r²SCAN gives Co5 P3 Sr1 (#63) a calculated Eg of 0.00 eV.

r²SCANh predicts that Ga1 K1 Te2 (#43) has a calculated Eg of 2.45 eV.

HSE06 predicts that Be4AlO4N (R-3m) has a calculated Eg of 6.80 eV.

HSE06 gives Ga2 Se2 Te1 (#9) a calculated Eg of 1.34 eV.

PBEsol predicts that Ag1 S2 Sb1 (#91) has a calculated Eg of 0.00 eV. In the lab, Ag1 S2 Sb1 (miargyrite, monoclinic, Cc) shows a band gap of 1.72 eV (powder, diffuse reflectance spectroscopy).

r²SCAN gives S3 Sb2 Se1 Tl2 (#2) a calculated Eg of 1.27 eV.

r²SCAN+rVV10 gives AlSn2Se5F (P2/m) a calculated Eg of 0.00 eV.

r²SCAN+rVV10 gives Ga1 O2 Sn1 (#147) a calculated Eg of 0.00 eV.

HSE06 gives Na2BeO2 (P21/c) a calculated Eg of 4.48 eV.

HSEsol gives Au4 Bi1 Cs4 In1 (#82) a calculated Eg of 0.19 eV.

r²SCAN predicts that Ca1 Mo1 O5 Sr1 (#33) has a calculated Eg of 2.78 eV.

HSE06 gives CdBr2 (Pa-3) a calculated Eg of 2.28 eV. Measurements on CdBr2 (R-3m) find a band gap of 4.5 eV.

r²SCAN predicts that Cu1 Fe1 Mn1 Ru1 Ti2 (#99) has a calculated Eg of 0.00 eV.

r²SCAN+rVV10 predicts that Bi3 Cu3 Si2 (#194) has a calculated Eg of 0.00 eV.

r²SCAN+rVV10 predicts that P2 Ru1 Zr1 (#31) has a calculated Eg of 0.00 eV.

HSE06 gives B2 Ge1 Mg1 O6 (#148) a calculated Eg of 6.60 eV.